Calculated properties

formula & symmetry & case & theory & remark & result & experiment \\
\hline
CTaW & P3m1 & lattice fixed to that of HfWC & PET-OMAD-S (machine-learned potential) & - & modulus of rigidity (Hill average) 92.16 GPa; Young's modulus (Voigt–Reuss–Hill average) 240.5 GPa; C11 362.4 GPa; C12 117.0 GPa; C13 137.4 GPa; C33 341.8 GPa & - \\
ordered Sc$_{0.5}$Ga$_{0.5}$N & C2/m & +2% isotropic strain within the (001) plane & PBE & - & theoretical band-gap energy 1.13 eV & - \\
zinc-blende ZnS & F-43m & +1.5% shear strain between [110] and [001] & MACE-MPA-0 (machine-learned potential) & - & lowest ω$_{opt}$(Γ) (< 0 if imaginary) 249.4 cm⁻¹ & - \\
Ag$_{2}$AuSn & P-6m2 & - & MACE-MPA-0 (machine-learned potential) & - & C44 13.66 GPa; Voigt-Reuss-Hill Poisson ratio ν$_{VRH}$ 0.410; longitudinal wave speed c$_{L}$ in a polycrystal 2.754 km s⁻¹; transverse sound velocity v$_{t}$ of the polycrystalline aggregate 1.077 km s⁻¹; Debye temperature Θ$_{D}$ from the average sound velocity 133.4 K & - \\
CGePbS & R3m & - & rev-vdW-DF2 & - & density of states within about 0.2 eV of the Fermi energy 0.495 states/eV per atom; Fermi velocity averaged over the Fermi surface 5.313 10⁵ m/s & - \\
CaKO$_{6}$TaZr & F-43m & at p = 6 GPa & PBE & - & theoretical band-gap energy 2.82 eV & - \\
Ti2RuFe & P4/mmm & - & MACE-MPA-0 (machine-learned potential) & without LO-TO splitting & highest-frequency Γ mode without LO–TO splitting 328 cm⁻¹ & - \\
Te$_{2}$W & R3m & - & HSE06@PBE & - & theoretical smallest direct gap 1.510 eV & - \\
PbS$_{4}$SnZn & R3m & lattice fixed to that of PbZnGeS$_{4}$ & PBE+D3(BJ) & - & density of states within about 0.2 eV of the Fermi energy 0.298 states/eV per atom & - \\
Cs$_{4}$HfI$_{12}$Sn & R-3m & - & PBE & - & formation energy -1.22 eV/atom & - \\
ordered In$_{0.25}$Al$_{0.75}$P & P3m1 & +3% biaxial strain in (11-20), no Poisson relaxation & PBEsol & - & hole effective mass m$_{h}$* harmonically averaged over directions 0.319 mₑ & - \\
CaCdBr4 & P2/m & +1.5% uniaxial strain along [001] & PBE+D3(BJ) & - & theoretical band-gap energy 2.99 eV & - \\
AlIn$_{2}$N$_{3}$ & P-3m1 & uniaxially strained by +1.2% along [11-20] & PBE & - & theoretical smallest direct gap 0.856 eV & - \\
CoFe$_{3}$NiPt & P4mm & -0.5% isotropic strain within the (001) plane & revPBE & - & magnetic moment 1.82 μB per atom & - \\
TaTiN2 & Imm2 & - & PBEsol & - & density of states within about 0.2 eV of the Fermi energy 0.636 states/eV per atom & - \\
MnNaO$_{2}$ & P-1 & -3% biaxial strain in (001), no Poisson relaxation & PBEsol & - & average nearest-neighbor distance 1.983 Å; shortest bond length from Na to its first coordination sphere 2.277 Å; maximum first-shell Na–neighbour separation r$_{max}$ 2.366 Å & - \\
MoSSe$_{3}$Sn & - & isolated sheet & PBEsol & - & theoretical band-gap energy 0.00 eV & - \\
InP & - & - & GW (G0W0 from PBEsol) & - & theoretical band-gap energy 1.17 eV & band gap 1.35 eV (sphalerite, at Γ) \\
D1a MoNi$_{4}$ & - & +1.5% biaxial strain in (001), no Poisson relaxation & r²SCAN & - & theoretical band-gap energy 0.00 eV & unstrained MoNi4 (I4/m): band gap 0 eV (metallic, no gap) \\
MgZn3S4 & Pmm2 & +1% biaxial strain in the (001) plane & HSE06@PBE & - & theoretical band-gap energy 3.30 eV & Zn0.75Mg0.25S (alloy, P63mc): band gap 3.95 eV (film, 300 K, optical transmission) \\
Cl$_{6}$Cs$_{2}$InNa & Fm-3m & +1.6% isotropic strain within the (001) plane & PBEsol & - & total energy per atom referenced to zero strain 1.759 meV atom⁻¹; average in-plane stress (σ$_{xx}$ + σ$_{yy}$)/2 (tensile > 0) 0.686 GPa & - \\
InNaO & P-42m & - & PBEsol & - & calculated density 3.965 g/cm³; average nearest-neighbor distance 2.183 Å; unit-cell parameter a 5.032 Å; lattice constant c 10.17 Å; mean bond length between the Na site and its 2 nearest neighbours 2.179 Å & - \\
ScNbGa2Sb2 & Amm2 & +2.4% biaxial strain in the (001) plane, other dimensions held & PBEsol & - & density of states within about 0.2 eV of the Fermi energy 0.405 states/eV per atom; total energy per atom referenced to zero strain 15.20 meV atom⁻¹; average in-plane stress (σ$_{xx}$ + σ$_{yy}$)/2 (tensile > 0) 5.162 GPa & - \\
CuSn4 & Ccce & -3% uniaxial strain along [010] & SCAN & - & uniaxial stress σ (positive in tension) -2.607 GPa & - \\
SiC & P63mc & +1% biaxial strain in the (0001) plane, other dimensions held & GFN1-xTB (tight binding) & - & conduction-band effective mass 0.57 mₑ & unstrained SiC (α, P63mc): electron mass 0.6 m_e (averaged effective mass) \\
VNbO4 & Cmmm & +3% biaxial strain in the (010) plane, other dimensions held & PBEsol & - & theoretical band-gap energy 0.00 eV & - \\
La$_{2}$O$_{6}$TiZn & R-3 & -2% isotropic strain within the (0001) plane & PBEsol & - & volume 11.8 Å3/atom & unstrained La2O6TiZn (P21/c): volume 12.33 Å³/atom (diffraction) \\
La$_{2}$LuO$_{6}$Y & P2$_{1}$/c & +2% isotropic strain within the (001) plane & MACE-MPA-0 (machine-learned potential) & - & total energy per atom referenced to zero strain 8.577 meV atom⁻¹; average in-plane stress (σ$_{xx}$ + σ$_{yy}$)/2 (tensile > 0) 4.432 GPa & - \\
GaAlB2N4 & Cm & -3% biaxial strain in the (100) plane & r²SCAN & - & volume 7.9 Å3/atom & - \\
PtSe$_{4}$Sn & - & isolated sheet & PBE0@PBE & - & theoretical band-gap energy 2.20 eV & - \\
O$_{4}$Sc$_{4}$SeTe & Cmmm & - & SevenNet-l3i5 (machine-learned potential) & - & volume 16.2 Å3/atom & - \\
CdS$_{5}$SeZn$_{5}$ & P3m1 & - & SCAN & doubtful: it includes the strain energy of another functional's geometry & formation energy -0.87 eV/atom & - \\